{"formula": "Ta2PtBe2(221) slab", "sg": "No. 127", "xc": "r2SCAN meta-GGA", "surface formation energy [J m⁻²]": 3.11}
{"formula": "SrNdAlO4", "sg": "No. 63", "xc": "HSE06 hybrid DFT", "remark": "4f levels left out", "calculated E_g^dir [eV]": 4.59}
{"formula": "monoclinic germanium monophosphide", "xc": "r2SCAN+D4", "calculated E_g^dir [eV]": 1.06, "measured": "band gap 0.9 eV"}
{"formula": "Sr16GaRh7Ta8O48(110) slab", "sg": "No. 87", "xc": "r2SCAN meta-GGA", "surface formation energy [J m⁻²]": 1.40}
{"formula": "Hg4CdTe5", "sg": "No. 119", "xc": "r2SCAN+rVV10", "modulus of rigidity [GPa]": 13, "modulus of elasticity [GPa]": 36, "measured": "Hg0.8Cd0.2Te (alloy, F-43m): Young's modulus 48.1 GPa (single crystal, (111) face, Bridgman-grown)"}
{"formula": "ε-Cu3Sn(001) slab", "sg": "No. 59", "xc": "RPBE", "remark": "on (001), nearest to Cu", "DFT-RPBE O2 dissociation barrier starting from the gas-phase molecule [eV]": 0.12, "activation barrier E_a for O2(ads) dissociation calculated with the RPBE functional [eV]": 0.03, "E_ads(dissociated O2, adjacent fragments, RPBE) [eV]": -2.28}
{"formula": "GdNbO4", "sg": "C2/c", "xc": "HSE06 hybrid DFT", "calculated E_g^dir [eV]": 5.38, "calculated band gap with SOC [eV]": 5.24, "measured": "band gap 4.93 eV (monoclinic fergusonite, powder, UV-vis diffuse reflectance)"}
{"formula": "LaIr2Ga2", "sg": "No. 129", "case": "face: (0 0 1)", "xc": "GGA-PBEsol", "proportion of the equilibrium crystal habit covered by {001} faces [%]": 3}